Relaxed structures from a DFT study of Pd on Ti's site in TiO2 (I41/amd)

They can include metastable forms and reference structures, such as a clean host or a free molecule. Learned potentials proposed many of the starting structures, and made any amorphous part.

A periodic cell (O48PdTi23, charge -2), relaxed in r2SCAN with forces of up to 0.13 eV/Å left:
72
Lattice="0 0 9.58 -7.5551 7.5551 0 -9.4438 -1.8888 4.79" pbc="T T T"
Ti -7.554 6.61 1.134
Ti -3.763 2.811 1.261
O -5.653 2.842 1.637
O -9.431 6.663 1.589
O -7.559 2.877 3.191
O -11.323 6.642 3.18
O -7.542 6.646 3.158
O -3.821 2.859 3.255
Ti -5.657 -0.951 3.583
Ti -5.684 2.824 3.619
Ti -9.425 6.589 3.599
Ti -9.441 2.735 3.656
O -9.416 4.759 3.946
O -5.716 0.93 4.015
O -1.852 0.977 4.001
O -13.207 4.712 4.006
O -5.673 4.729 4.005
O -9.427 -1.027 5.336
O -9.46 2.857 5.506
O -5.62 -0.962 5.568
O -13.19 2.819 5.61
O -5.715 2.82 5.608
O -9.486 6.605 5.559
Ti -9.441 4.635 5.937
Ti -5.693 0.912 6.03
Ti -1.905 0.915 5.957
Ti -13.213 4.712 5.988
Ti -5.649 4.719 5.994
O -3.795 0.939 6.38
O -15.108 4.728 6.374
O -11.328 4.722 6.4
O -7.553 4.745 6.383
Pd -9.445 0.479 6.536
O -11.394 0.74 6.535
O -7.5 0.743 6.532
O -1.894 0.894 7.923
O -5.62 0.985 8.017
O -9.449 4.6 7.978
O -5.647 4.719 7.971
O -13.232 4.779 7.962
Ti -3.763 0.954 8.38
O -9.442 1.369 8.351
Ti -15.113 4.726 8.376
Ti -11.32 4.717 8.381
Ti -7.563 4.726 8.359
Ti -11.329 0.981 8.455
Ti -7.55 0.992 8.456
O -7.567 6.546 8.718
O -7.567 -0.928 8.796
O -3.705 2.837 8.817
O -11.512 2.881 8.828
O -7.371 2.855 8.842
O -11.296 6.612 8.781
O -7.506 0.944 10.438
O -3.836 0.94 10.362
O -11.369 0.956 10.434
O -15.067 4.711 10.353
O -11.315 4.746 10.381
O -7.562 4.734 10.376
Ti -7.537 -0.95 10.764
Ti -11.301 2.851 10.804
Ti -7.558 2.86 10.805
Ti -11.313 6.618 10.772
O -9.434 -1.006 11.063
O -9.437 2.87 11.108
O -5.64 -0.962 11.174
O -13.224 2.83 11.201
O -7.528 -1.018 12.723
O -11.331 2.884 12.763
Ti -9.44 -0.885 13.054
O -9.434 0.922 13.171
Ti -13.213 2.815 13.18

A periodic cell (O48PdTi23), relaxed in r2SCAN with forces of up to 0.17 eV/Å left:
72
Lattice="0 0 9.58 -7.5551 7.5551 0 -9.4438 -1.8888 4.79" pbc="T T T"
Ti -3.792 2.824 1.161
Ti -7.554 6.59 1.251
O -5.672 2.831 1.6
O -9.454 6.599 1.626
O -7.543 2.828 3.194
O -3.771 2.828 3.17
O -11.334 6.593 3.197
O -7.555 6.598 3.204
Ti -5.671 -0.959 3.597
Ti -5.661 2.845 3.591
Ti -9.434 2.852 3.611
Ti -9.46 6.608 3.61
O -9.442 0.934 4.019
O -5.656 0.939 3.993
O -1.896 0.931 4.005
O -13.213 4.712 4.002
O -9.437 4.709 4.025
O -5.659 4.719 4.004
O -9.421 -0.994 5.612
O -5.663 -0.957 5.577
O -13.222 2.832 5.575
O -5.638 2.841 5.573
O -9.45 2.871 5.611
O -9.428 6.613 5.598
Ti -5.646 0.937 5.949
Pd -9.443 0.94 5.993
Ti -1.877 0.946 5.998
Ti -13.217 4.714 5.994
Ti -9.438 4.733 6.038
Ti -5.662 4.717 5.995
O -11.371 0.915 6.377
O -3.768 0.936 6.393
O -7.508 0.957 6.379
O -15.099 4.693 6.413
O -11.337 4.742 6.414
O -7.539 4.736 6.416
O -9.439 0.946 7.973
O -5.661 0.927 7.963
O -1.886 0.926 7.983
O -13.214 4.712 7.992
O -9.432 4.705 7.994
O -5.654 4.713 7.987
Ti -11.353 0.934 8.375
Ti -7.52 0.937 8.374
Ti -3.771 0.919 8.379
Ti -15.097 4.723 8.392
Ti -11.334 4.706 8.394
Ti -7.53 4.709 8.402
O -7.544 -0.952 8.79
O -11.335 2.823 8.793
O -7.528 2.829 8.796
O -3.77 2.819 8.782
O -11.32 6.595 8.794
O -7.548 6.606 8.814
O -11.323 0.939 10.363
O -7.566 0.937 10.362
O -3.808 0.926 10.363
O -15.11 4.722 10.377
O -11.329 4.712 10.38
O -7.568 4.71 10.386
Ti -7.552 -0.95 10.783
Ti -11.33 2.827 10.784
Ti -7.558 2.82 10.784
Ti -11.332 6.604 10.783
O -5.667 -0.95 11.191
O -9.438 -0.928 11.206
O -13.215 2.837 11.188
O -9.443 2.815 11.206
O -7.548 -0.965 12.772
O -11.327 2.826 12.772
Ti -9.438 -0.984 13.193
Ti -13.205 2.832 13.175

A periodic cell (O48PdTi23, charge +2, atomic moments summing to 1.7 μB), relaxed in r2SCAN with forces of up to 0.11 eV/Å left:
72
Lattice="0 0 9.58 -7.5551 7.5551 0 -9.4438 -1.8888 4.79" pbc="T T T"
Ti -3.846 2.836 1.132
Ti -7.554 6.546 1.242
O -5.689 2.839 1.586
O -9.447 6.6 1.611
O -7.569 2.822 3.182
O -3.804 2.833 3.16
O -11.328 6.607 3.188
O -7.558 6.561 3.194
Ti -5.659 -0.955 3.587
Ti -5.718 2.849 3.588
Ti -9.466 2.852 3.601
Ti -9.453 6.603 3.587
O -5.642 0.95 3.986
O -1.824 0.95 3.977
O -13.213 4.723 3.993
O -9.448 4.7 4.038
O -5.665 4.723 3.996
O -9.444 0.943 4.056
O -9.448 -0.962 5.632
O -5.673 -0.944 5.573
O -13.232 2.835 5.569
O -9.449 2.844 5.634
O -5.681 2.84 5.571
O -9.447 6.627 5.579
Ti -5.592 0.945 5.924
Pd -9.441 0.939 6.037
Ti -1.858 0.962 5.986
Ti -13.221 4.718 5.984
Ti -5.669 4.728 5.988
Ti -9.445 4.786 6.034
O -11.363 0.946 6.376
O -7.521 0.949 6.375
O -3.754 0.948 6.38
O -15.108 4.725 6.401
O -11.337 4.736 6.398
O -7.554 4.747 6.401
O -9.443 0.936 7.972
O -5.639 0.932 7.955
O -1.875 0.942 7.97
O -13.22 4.711 7.983
O -9.441 4.75 7.987
O -5.671 4.712 7.976
Ti -7.414 0.939 8.41
Ti -3.727 0.934 8.383
Ti -11.469 0.953 8.403
Ti -15.103 4.713 8.378
Ti -11.34 4.732 8.383
Ti -7.548 4.727 8.381
O -7.599 -0.933 8.764
O -11.276 2.819 8.767
O -7.598 2.825 8.769
O -3.787 2.829 8.772
O -11.324 6.608 8.787
O -7.54 6.629 8.821
O -11.368 0.946 10.358
O -7.536 0.942 10.358
O -3.774 0.94 10.361
O -15.115 4.733 10.366
O -11.342 4.713 10.365
O -7.568 4.705 10.37
Ti -7.541 -0.959 10.784
Ti -11.343 2.843 10.784
Ti -7.583 2.815 10.778
Ti -11.331 6.605 10.773
O -9.433 -0.906 11.204
O -5.663 -0.938 11.176
O -13.226 2.844 11.174
O -9.455 2.809 11.205
O -7.548 -0.946 12.763
O -11.34 2.82 12.761
Ti -9.422 -0.969 13.177
Ti -13.226 2.85 13.161

A periodic cell (O48PdTi23, charge +4), relaxed in r2SCAN with forces of up to 0.41 eV/Å left:
72
Lattice="0 0 9.58 -7.5551 7.5551 0 -9.4438 -1.8888 4.79" pbc="T T T"
Ti -3.922 2.839 1.153
Ti -7.509 6.421 1.264
O -5.734 2.867 1.609
O -9.377 6.813 1.588
O -7.612 2.728 3.192
O -3.817 2.815 3.184
O -7.528 6.536 3.214
O -11.285 6.593 3.154
Ti -5.616 -0.976 3.569
Ti -5.751 2.803 3.61
Ti -9.503 2.924 3.561
Ti -9.414 6.671 3.571
O -5.593 0.923 3.96
O -1.786 0.988 3.984
O -13.221 4.717 3.991
O -9.427 4.74 4.002
O -5.657 4.678 4.022
O -9.604 0.92 4.05
O -5.587 -0.973 5.564
O -13.223 2.818 5.578
O -5.87 2.768 5.594
O -9.426 2.903 5.573
O -9.483 6.665 5.568
O -8.734 -0.708 5.882
Ti -5.484 0.894 5.911
Ti -1.835 0.995 5.981
Pd -9.578 1.06 6.017
Ti -13.192 4.706 5.985
Ti -5.696 4.657 5.992
Ti -9.45 4.849 6.025
O -7.749 0.295 6.134
O -3.748 1.001 6.349
O -11.43 0.983 6.406
O -15.081 4.656 6.392
O -11.312 4.678 6.399
O -7.569 4.789 6.428
O -5.798 0.949 7.817
O -1.913 0.963 7.974
O -9.448 1.082 7.961
O -13.217 4.74 7.975
O -9.447 4.822 7.994
O -5.702 4.766 7.994
Ti -11.462 0.997 8.438
Ti -3.778 0.955 8.38
Ti -15.078 4.674 8.403
Ti -7.566 4.724 8.374
Ti -11.344 4.757 8.388
Ti -7.564 0.901 8.485
O -7.588 -0.973 8.792
O -3.872 2.837 8.766
O -11.361 2.861 8.792
O -7.588 2.854 8.779
O -11.37 6.644 8.766
O -7.554 6.76 8.954
O -7.552 0.919 10.349
O -3.831 0.963 10.335
O -11.34 0.966 10.377
O -15.094 4.687 10.386
O -7.62 4.688 10.409
O -11.283 4.753 10.377
Ti -7.458 -1.042 10.774
Ti -7.616 2.776 10.788
Ti -11.379 2.881 10.781
Ti -11.269 6.638 10.767
O -5.63 -0.952 11.159
O -9.418 -0.941 11.203
O -13.256 2.777 11.174
O -9.476 2.823 11.186
O -7.521 -0.915 12.757
O -11.368 2.865 12.764
Ti -9.395 -0.915 13.07
Ti -13.258 2.846 13.161

A periodic cell (O48PdTi23, charge +4, atomic moments summing to 3.4 μB), relaxed in r2SCAN with forces of up to 0.21 eV/Å left:
72
Lattice="0 0 9.58 -7.5551 7.5551 0 -9.4438 -1.8888 4.79" pbc="T T T"
Ti -3.871 2.825 1.139
Ti -7.555 6.501 1.257
O -5.703 2.844 1.595
O -9.444 6.63 1.604
O -7.581 2.756 3.206
O -3.792 2.833 3.155
O -7.555 6.548 3.198
O -11.321 6.609 3.191
Ti -5.642 -0.952 3.585
Ti -5.705 2.837 3.598
Ti -9.472 2.957 3.564
Ti -9.447 6.649 3.586
O -9.441 0.944 4.045
O -5.614 0.944 3.986
O -1.813 0.969 3.981
O -13.214 4.722 3.99
O -9.444 4.733 4.034
O -5.665 4.71 3.995
O -9.45 -0.968 5.647
O -5.666 -0.945 5.587
O -13.234 2.836 5.591
O -5.679 2.831 5.581
O -9.45 2.855 5.637
O -9.454 6.645 5.59
Ti -5.563 0.938 5.928
Pd -9.44 0.941 5.991
Ti -1.852 0.98 5.983
Ti -13.218 4.719 5.989
Ti -5.661 4.718 5.987
Ti -9.438 4.821 6.047
O -7.526 0.947 6.338
O -11.36 0.962 6.346
O -3.739 0.954 6.388
O -15.112 4.73 6.386
O -11.333 4.714 6.385
O -7.555 4.72 6.392
O -9.441 0.94 7.926
O -5.65 0.927 7.946
O -1.863 1.005 8.003
O -13.221 4.721 7.981
O -5.678 4.711 7.983
O -9.443 4.767 7.987
Ti -7.424 0.924 8.41
Ti -3.744 0.949 8.392
Ti -11.458 0.976 8.402
Ti -15.1 4.701 8.389
Ti -7.555 4.69 8.374
Ti -11.343 4.751 8.391
O -7.611 -0.942 8.76
O -11.27 2.83 8.766
O -7.613 2.806 8.763
O -3.812 2.833 8.777
O -11.314 6.621 8.784
O -7.543 6.598 8.823
O -7.553 0.93 10.352
O -3.792 0.945 10.372
O -11.343 0.957 10.354
O -15.111 4.725 10.37
O -11.349 4.72 10.368
O -7.566 4.683 10.375
Ti -7.532 -0.971 10.775
Ti -11.35 2.847 10.772
Ti -7.586 2.789 10.777
Ti -11.334 6.604 10.773
O -9.43 -0.952 11.205
O -5.671 -0.945 11.187
O -13.22 2.841 11.185
O -9.458 2.852 11.204
O -7.56 -0.891 12.797
O -11.331 2.774 12.793
Ti -9.426 -1.067 13.141
Ti -13.248 2.849 13.163

A periodic cell (O48PdTi23, charge +4, atomic moments summing to 1.7 μB), relaxed in r2SCAN with forces of up to 0.18 eV/Å left:
72
Lattice="0 0 9.58 -7.5551 7.5551 0 -9.4438 -1.8888 4.79" pbc="T T T"
Ti -3.854 2.839 1.14
Ti -7.546 6.523 1.254
O -5.701 2.844 1.6
O -9.45 6.586 1.596
O -7.596 2.743 3.208
O -3.811 2.849 3.162
O -11.324 6.643 3.186
O -7.562 6.571 3.194
Ti -5.645 -0.948 3.608
Ti -5.717 2.839 3.6
Ti -9.478 2.982 3.571
Ti -9.451 6.665 3.583
O -9.431 0.949 4.049
O -5.621 0.945 3.988
O -1.796 0.985 3.98
O -13.207 4.721 3.981
O -5.697 4.714 3.994
O -9.453 4.751 4.03
O -9.453 -0.973 5.607
O -5.655 -0.952 5.579
O -13.246 2.837 5.568
O -5.657 2.837 5.582
O -9.455 2.861 5.62
O -9.461 6.651 5.581
Ti -5.574 0.93 5.927
Pd -9.442 0.949 5.987
Ti -1.854 0.979 5.985
Ti -13.23 4.712 5.984
Ti -5.686 4.713 5.976
Ti -9.449 4.82 6.047
O -11.365 0.947 6.379
O -7.519 0.937 6.374
O -3.741 0.963 6.394
O -15.108 4.719 6.4
O -11.335 4.724 6.398
O -7.562 4.733 6.394
O -9.438 0.939 7.923
O -5.626 0.903 7.957
O -1.846 0.988 8.003
O -13.221 4.714 7.989
O -5.666 4.683 7.967
O -9.44 4.759 7.993
Ti -7.399 0.912 8.397
Ti -3.723 0.945 8.395
Ti -11.481 0.979 8.381
Ti -15.105 4.705 8.368
Ti -11.343 4.747 8.363
Ti -7.551 4.671 8.374
O -7.622 -0.945 8.77
O -11.249 2.832 8.78
O -7.606 2.792 8.768
O -3.8 2.827 8.773
O -11.304 6.607 8.795
O -7.513 6.573 8.81
O -7.545 0.932 10.361
O -3.797 0.947 10.37
O -11.373 0.959 10.36
O -15.099 4.728 10.384
O -11.381 4.721 10.408
O -7.566 4.686 10.373
Ti -7.555 -0.958 10.777
Ti -11.332 2.821 10.772
Ti -7.577 2.796 10.776
Ti -11.331 6.636 10.784
O -5.675 -0.967 11.169
O -9.435 -0.943 11.204
O -13.22 2.884 11.154
O -9.459 2.877 11.19
O -7.554 -0.883 12.791
O -11.327 2.745 12.784
Ti -9.414 -1.091 13.166
Ti -13.244 2.846 13.19

A periodic cell (O48PdTi23, charge -4), relaxed in r2SCAN:
72
Lattice="0 0 9.58 -7.5551 7.5551 0 -9.4438 -1.8888 4.79" pbc="T T T"
Ti -3.731 2.789 1.232
Ti -7.564 6.688 1.153
O -5.649 2.829 1.598
O -9.458 6.639 1.587
O -7.536 2.934 3.112
O -3.83 2.998 3.229
O -11.358 6.671 3.166
O -7.569 6.656 3.195
Ti -5.678 -0.929 3.596
Ti -9.403 2.81 3.58
Ti -5.657 2.853 3.586
Ti -9.451 6.619 3.593
O -9.429 0.981 3.661
O -9.589 4.788 3.948
O -5.692 0.965 3.983
O -13.215 4.72 4.002
O -5.721 4.755 4.017
O -1.994 0.927 4.086
O -8.901 3.001 5.424
O -9.357 -0.992 5.522
O -5.656 -0.946 5.571
O -13.193 2.83 5.592
O -5.69 2.851 5.592
O -9.423 6.602 5.588
Ti -1.892 0.925 6.032
Ti -5.746 0.956 6.023
Pd -10.288 1.685 5.975
Ti -13.211 4.707 5.985
Ti -9.413 4.696 5.956
Ti -5.665 4.751 5.99
O -7.51 0.894 6.449
O -3.775 0.922 6.41
O -15.105 4.701 6.402
O -11.327 4.702 6.38
O -7.508 4.89 6.429
O -11.52 0.269 6.571
O -1.879 0.917 8.013
O -5.637 0.96 7.998
O -9.439 4.649 7.964
O -13.216 4.714 7.971
O -5.638 4.686 7.998
O -9.463 0.906 8.342
Ti -7.65 0.944 8.295
Ti -11.289 0.905 8.373
Ti -3.799 0.928 8.37
Ti -15.12 4.744 8.377
Ti -11.317 4.693 8.385
Ti -7.54 4.744 8.39
O -7.511 -0.949 8.788
O -11.36 2.839 8.81
O -7.525 2.827 8.758
O -3.7 2.829 8.801
O -11.291 6.585 8.765
O -7.577 6.583 8.758
O -3.984 0.893 10.328
O -11.379 0.939 10.437
O -7.499 0.941 10.419
O -15.063 4.733 10.359
O -11.35 4.726 10.36
O -7.524 4.722 10.353
Ti -7.526 2.839 10.737
Ti -7.591 -0.904 10.778
Ti -11.306 2.802 10.773
Ti -11.363 6.61 10.772
O -9.434 -0.981 11.14
O -9.433 2.879 11.111
O -5.676 -1.008 11.198
O -13.224 2.848 11.191
O -11.334 2.878 12.74
O -7.549 -0.965 12.769
Ti -13.193 2.819 13.172
Ti -9.436 -0.839 13.261

A periodic cell (O48PdTi23, charge -3, atomic moments summing to 1 μB), relaxed in r2SCAN:
72
Lattice="0 0 9.58 -7.5551 7.5551 0 -9.4438 -1.8888 4.79" pbc="T T T"
Ti -7.554 6.625 1.138
Ti -3.791 2.827 1.237
O -5.678 2.877 1.625
O -9.441 6.61 1.587
O -3.841 2.818 3.242
O -7.568 2.879 3.173
O -11.33 6.637 3.186
O -7.543 6.646 3.17
Ti -5.661 -0.947 3.59
O -9.434 0.93 3.634
Ti -9.437 2.748 3.597
Ti -5.66 2.823 3.61
Ti -9.427 6.598 3.588
O -9.443 4.764 3.93
O -5.711 0.931 4.006
O -1.901 0.956 3.99
O -13.206 4.716 4.004
O -5.678 4.731 4.002
O -9.426 -1.042 5.465
O -9.452 2.905 5.478
O -5.653 -0.96 5.578
O -13.229 2.835 5.582
O -5.635 2.836 5.596
O -9.442 6.616 5.555
Ti -9.44 4.683 5.928
Ti -5.648 0.937 6.028
Ti -1.881 0.942 5.985
Ti -13.218 4.717 5.989
Ti -5.658 4.731 5.987
Pd -9.44 0.908 6.364
O -3.757 0.893 6.407
O -15.103 4.701 6.383
O -11.331 4.731 6.39
O -7.548 4.725 6.376
O -11.449 0.926 6.484
O -7.432 0.933 6.487
O -5.595 0.935 8.03
O -1.869 0.889 7.954
O -9.447 4.633 7.963
O -13.22 4.735 7.968
O -5.655 4.697 7.971
Ti -11.261 0.929 8.386
Ti -7.624 0.945 8.39
Ti -3.777 0.934 8.395
Ti -15.118 4.723 8.379
Ti -11.318 4.699 8.381
Ti -7.563 4.707 8.368
O -9.441 1.014 8.7
O -7.553 6.547 8.719
O -7.519 -0.951 8.786
O -11.416 2.841 8.79
O -7.468 2.819 8.793
O -3.726 2.834 8.795
O -11.287 6.592 8.795
O -7.564 4.7 10.347
O -11.475 0.941 10.447
O -3.816 0.928 10.381
O -15.105 4.715 10.356
O -11.321 4.716 10.364
O -7.404 0.93 10.453
Ti -7.553 -0.919 10.776
Ti -11.322 2.802 10.776
Ti -7.555 2.831 10.778
Ti -11.324 6.594 10.776
O -9.427 -0.961 11.104
O -9.45 2.828 11.108
O -5.641 -1.01 11.19
O -13.232 2.885 11.192
O -7.535 -1.008 12.746
O -11.342 2.867 12.746
Ti -9.44 -0.9 13.162
Ti -13.213 2.818 13.172

A periodic cell (O48PdTi23, charge -1, atomic moments summing to 1 μB), relaxed in r2SCAN with forces of up to 0.11 eV/Å left:
72
Lattice="0 0 9.58 -7.5551 7.5551 0 -9.4438 -1.8888 4.79" pbc="T T T"
Ti -3.8 2.825 1.194
Ti -7.552 6.574 1.215
O -5.692 2.821 1.624
O -9.451 6.588 1.611
O -7.569 2.836 3.2
O -3.812 2.841 3.22
O -11.336 6.616 3.192
O -7.551 6.615 3.195
Ti -5.666 -0.952 3.6
Ti -5.681 2.835 3.606
Ti -9.447 2.857 3.628
Ti -9.445 6.625 3.594
O -9.44 0.936 4.008
O -5.668 0.938 4.004
O -1.902 0.956 3.998
O -13.213 4.714 4.003
O -5.679 4.723 4.008
O -9.45 4.752 3.976
O -9.427 -1.073 5.564
O -5.646 -0.96 5.58
O -13.239 2.833 5.58
O -5.639 2.838 5.588
O -9.451 2.944 5.563
O -9.427 6.635 5.573
Pd -9.439 0.936 5.998
Ti -5.633 0.938 5.983
Ti -1.868 0.954 5.994
Ti -13.216 4.713 5.994
Ti -9.438 4.742 6.005
Ti -5.66 4.718 5.995
O -11.443 0.929 6.425
O -7.433 0.947 6.425
O -3.741 0.949 6.415
O -15.096 4.683 6.41
O -7.54 4.744 6.399
O -11.336 4.753 6.411
O -9.439 0.938 7.989
O -5.624 0.918 8.01
O -1.868 0.919 7.987
O -13.216 4.709 7.988
O -9.438 4.692 7.984
O -5.654 4.689 7.98
Ti -11.36 0.944 8.36
Ti -7.517 0.931 8.362
Ti -3.753 0.93 8.396
Ti -15.105 4.719 8.388
Ti -11.328 4.71 8.39
Ti -7.544 4.694 8.381
O -7.532 -0.957 8.792
O -11.336 2.832 8.794
O -7.526 2.81 8.79
O -3.757 2.825 8.795
O -11.3 6.596 8.798
O -7.536 6.566 8.766
O -11.327 0.947 10.374
O -7.562 0.928 10.373
O -3.807 0.925 10.378
O -15.106 4.719 10.378
O -11.338 4.713 10.379
O -7.57 4.682 10.362
Ti -7.553 -0.947 10.784
Ti -11.325 2.823 10.784
Ti -7.567 2.809 10.784
Ti -11.331 6.6 10.785
O -5.664 -0.954 11.191
O -9.43 -0.934 11.195
O -13.215 2.84 11.19
O -9.449 2.819 11.194
O -7.544 -0.968 12.773
O -11.335 2.832 12.772
Ti -9.432 -0.985 13.207
Ti -13.212 2.825 13.179

A periodic cell (O48PdTi23, charge +1, atomic moments summing to 0.9 μB), relaxed in r2SCAN with forces of up to 0.17 eV/Å left:
72
Lattice="0 0 9.58 -7.5551 7.5551 0 -9.4438 -1.8888 4.79" pbc="T T T"
Ti -3.815 2.828 1.145
Ti -7.551 6.567 1.243
O -5.678 2.827 1.597
O -9.447 6.58 1.619
O -7.567 2.816 3.19
O -3.81 2.832 3.175
O -11.328 6.606 3.195
O -7.557 6.575 3.198
Ti -5.661 -0.961 3.598
Ti -9.463 2.845 3.62
Ti -5.717 2.84 3.596
Ti -9.453 6.601 3.595
O -5.65 0.943 3.994
O -1.836 0.941 3.99
O -13.207 4.713 3.995
O -9.444 4.699 4.034
O -5.67 4.721 3.998
O -9.43 0.937 4.069
O -9.44 -0.978 5.618
O -5.652 -0.957 5.572
O -13.239 2.833 5.574
O -9.448 2.849 5.621
O -5.654 2.839 5.571
O -9.445 6.612 5.587
Ti -5.618 0.938 5.938
Ti -1.862 0.952 5.995
Ti -13.215 4.714 5.991
Ti -5.662 4.717 5.991
Ti -9.44 4.753 6.037
Pd -9.437 0.935 6.052
O -11.384 0.933 6.402
O -7.491 0.95 6.405
O -3.755 0.942 6.392
O -15.101 4.717 6.411
O -11.334 4.729 6.412
O -7.546 4.742 6.409
O -9.44 0.928 7.971
O -5.623 0.924 7.974
O -1.869 0.94 7.982
O -13.216 4.705 7.993
O -9.434 4.728 7.992
O -5.663 4.7 7.981
Ti -11.462 0.945 8.383
Ti -7.415 0.932 8.392
Ti -3.721 0.928 8.393
Ti -15.101 4.707 8.382
Ti -11.334 4.72 8.388
Ti -7.541 4.717 8.388
O -7.588 -0.941 8.776
O -11.278 2.813 8.778
O -7.586 2.821 8.779
O -3.772 2.824 8.781
O -11.309 6.598 8.791
O -7.539 6.617 8.814
O -11.346 0.939 10.359
O -7.546 0.937 10.36
O -3.785 0.925 10.365
O -15.108 4.725 10.373
O -11.342 4.706 10.371
O -7.554 4.706 10.377
Ti -7.538 -0.961 10.791
Ti -11.333 2.831 10.789
Ti -7.57 2.812 10.788
Ti -11.326 6.602 10.779
O -9.432 -0.923 11.211
O -5.661 -0.949 11.182
O -13.218 2.84 11.183
O -9.448 2.817 11.211
O -7.544 -0.953 12.771
O -11.333 2.806 12.771
Ti -9.42 -0.975 13.196
Ti -13.219 2.838 13.17

A periodic cell (O48PdTi23, charge +3, atomic moments summing to 0.9 μB), relaxed in r2SCAN with forces of up to 0.15 eV/Å left:
72
Lattice="0 0 9.58 -7.5551 7.5551 0 -9.4438 -1.8888 4.79" pbc="T T T"
Ti -3.874 2.842 1.138
Ti -7.554 6.543 1.253
O -5.708 2.849 1.602
O -9.45 6.604 1.611
O -7.59 2.75 3.206
O -3.802 2.844 3.157
O -11.324 6.629 3.194
O -7.556 6.57 3.192
Ti -5.645 -0.949 3.589
Ti -5.719 2.838 3.602
Ti -9.475 2.984 3.59
Ti -9.447 6.659 3.581
O -9.439 0.949 4.038
O -5.608 0.95 3.986
O -1.796 0.985 3.972
O -13.212 4.726 3.992
O -5.68 4.712 4.003
O -9.445 4.76 4.018
O -9.44 -0.985 5.585
O -5.694 -0.935 5.583
O -13.22 2.836 5.58
O -5.69 2.836 5.585
O -9.465 2.883 5.588
O -9.445 6.653 5.579
Ti -5.55 0.943 5.922
Pd -9.444 0.95 5.999
Ti -1.834 0.979 5.982
Ti -13.226 4.719 5.992
Ti -5.674 4.733 5.993
Ti -9.452 4.798 6.045
O -7.533 0.952 6.335
O -11.353 0.948 6.352
O -3.732 0.96 6.39
O -15.106 4.701 6.404
O -11.344 4.774 6.399
O -7.554 4.752 6.402
O -9.435 0.941 7.926
O -5.637 0.925 7.943
O -1.851 1.009 7.995
O -13.222 4.715 7.988
O -9.443 4.745 7.983
O -5.672 4.693 7.984
Ti -7.404 0.923 8.427
Ti -11.472 0.979 8.405
Ti -3.723 0.95 8.396
Ti -15.102 4.699 8.376
Ti -7.554 4.683 8.37
Ti -11.342 4.755 8.38
O -7.607 -0.936 8.758
O -11.264 2.831 8.762
O -7.615 2.798 8.763
O -3.812 2.831 8.779
O -11.305 6.626 8.789
O -7.537 6.577 8.804
O -11.357 0.963 10.349
O -7.543 0.938 10.355
O -3.783 0.951 10.372
O -15.106 4.734 10.368
O -11.358 4.722 10.365
O -7.571 4.692 10.368
Ti -7.541 -0.961 10.778
Ti -7.602 2.812 10.778
Ti -11.348 2.851 10.774
Ti -11.328 6.608 10.779
O -9.425 -0.935 11.206
O -5.671 -0.937 11.188
O -13.223 2.851 11.189
O -9.464 2.858 11.206
O -7.557 -0.884 12.788
O -11.329 2.761 12.787
Ti -9.416 -1.088 13.174
Ti -13.243 2.848 13.171

A periodic cell (O48PdTi23, charge -2), relaxed in r2SCAN:
72
Lattice="0 0 9.58 -7.5551 7.5551 0 -9.4438 -1.8888 4.79" pbc="T T T"
Ti -3.757 2.83 1.214
Ti -7.554 6.616 1.179
O -5.659 2.846 1.614
O -9.447 6.588 1.602
O -3.8 2.826 3.208
O -7.552 2.867 3.182
O -11.337 6.61 3.187
O -7.549 6.64 3.183
Ti -5.669 -0.952 3.59
Ti -9.424 2.77 3.574
Ti -5.639 2.827 3.59
Ti -9.444 6.587 3.595
O -5.694 0.934 4.002
O -1.926 0.938 4.006
O -13.212 4.714 4.004
O -9.431 4.743 3.976
O -5.67 4.722 4.001
O -9.436 -1.006 5.519
O -9.447 2.88 5.524
O -5.666 -0.957 5.579
O -13.226 2.83 5.58
O -5.647 2.831 5.586
O -9.468 6.598 5.574
Pd -9.439 0.936 5.992
Ti -5.679 0.939 6.006
Ti -1.892 0.928 5.988
Ti -13.218 4.717 5.988
Ti -9.44 4.703 5.973
Ti -5.66 4.715 5.986
O -11.381 0.93 6.448
O -3.776 0.911 6.399
O -15.101 4.712 6.398
O -11.335 4.723 6.398
O -7.545 4.738 6.393
O -7.498 0.945 6.452
O -5.637 0.94 7.996
O -1.889 0.891 7.965
O -13.218 4.712 7.972
O -9.443 4.665 7.973
O -5.654 4.701 7.977
Ti -11.264 0.923 8.411
Ti -3.79 0.928 8.377
Ti -7.604 0.951 8.412
Ti -15.109 4.724 8.384
Ti -11.33 4.698 8.388
Ti -7.547 4.735 8.386
O -9.438 0.948 8.497
O -7.503 -0.957 8.797
O -11.376 2.833 8.797
O -7.502 2.828 8.804
O -3.729 2.828 8.792
O -11.316 6.595 8.79
O -7.562 6.573 8.767
O -11.402 0.938 10.432
O -7.478 0.933 10.436
O -3.799 0.929 10.371
O -15.081 4.705 10.363
O -11.357 4.72 10.364
O -7.524 4.717 10.369
Ti -7.564 -0.947 10.778
Ti -11.321 2.823 10.782
Ti -7.547 2.834 10.78
Ti -11.336 6.606 10.777
O -9.437 -1.032 11.116
O -9.441 2.906 11.122
O -5.656 -0.975 11.192
O -13.225 2.849 11.192
O -7.547 -1.002 12.758
O -11.336 2.871 12.755
O -9.447 0.937 13.041
Ti -9.449 -0.885 13.151
Ti -13.211 2.822 13.17
